DFT results

compound	symmetry	measured	method	volume [Å3/atom]
La2Pt3	Cmce	-	DFT-r2SCAN	22.7
K2Mn(SO4)2·4H2O	P-1	K2MnH8S2O12 (C2/c): volume = 11.36 Å³/atom (diffraction)	r2SCAN+U	11.3